Simulation summary

Task: estimate the PBEsol result for wurtzite CdSe [P63mc].
Answer: volume 28.1 Å³/atom
In experiments on CdSe (P63mc), the volume is 28.05 Å³/atom (diffraction).

Q: What does optB88-vdW give for Magnéli phase W18O49?
A: The volume is 13.4 Å³/atom.
As measured, it has a volume of 13.16 Å³/atom (diffraction).

Q: What does PBEsol give for Cr3B4 [Immm]?
A: The volume is 7.8 Å³/atom.
When it is measured, the volume is 8.20 Å³/atom (diffraction).

Task: estimate the revPBE+D3 result for antifluorite Na2O.
Answer: volume 13.7 Å³/atom
In the lab, Na2O (Fm-3m) shows a volume of 14.25 Å³/atom (diffraction).

Task: estimate the r2SCANh result for MnBr2 [P-3m1, No. 164].
Answer: volume 28.2 Å³/atom

Task: estimate the r²SCAN result for IrSe2 [Pnma, No. 62].
Answer: volume 19.9 Å³/atom
In experiments on it, the volume is 19.35 Å³/atom (diffraction).

Task: estimate the r2SCAN+U result for alpha-Fe2O3.
Answer: volume 10.1 Å³/atom
In the lab, it shows a volume of 10.09 Å³/atom (diffraction).

Q: What does LDA give for alpha-CdSO4?
A: The volume is 11.6 Å³/atom.
In experiments on it, the volume is 12.12 Å³/atom (diffraction).